First-principles data

Within r2SCAN meta-GGA, the (100) surface of Mg3Cu2 in P42/mnm is found to have a surface energy of 1.16 J/m².
π-germanium monosulfide was studied in HSE06 hybrid DFT, where its calculated direct band gap equals 1.99 eV and its calculated Eg (with SOC) equals 1.98 eV. Experimentally, GeS (Pnma) has a smallest direct gap of 1.6 eV (single crystal, room-temperature absorption) and a band gap of 1.59 eV (single crystal, room-temperature absorption).
Within HSE06 hybrid DFT, orthorhombic CuGeO3 (copper germanate) in Pmma is found to have a calculated VBM–CBM gap of 4.18 eV. Experimentally, it has an optical gap of 3.5 eV (roughly, at an unstated temperature, from the absorption edge).
rhombohedral GaRhSe3 in R3m was studied in r²SCAN+rVV10, where its modulus of rigidity equals 28 GPa and its E equals 71 GPa.
Within r2SCAN meta-GGA, monoclinic Li3Ta8Ir8Al3Sn5 in Cm is found to have a bulk modulus B0 of 194 GPa.
tetragonal Ca15OsO16 in P4/mmm was studied in r2SCAN meta-GGA, where its modulus of rigidity equals 81 GPa and its E equals 200 GPa.
Within r²SCAN+rVV10, the (115) surface of orthorhombic Cs2AgAsTe4 in Fddd is found to have a surface energy of 0.26 J/m².
Within r2SCAN meta-GGA, Ta2Si3As in Pmma is found to have a magnetic moment of 0.00 Bohr magnetons per atom.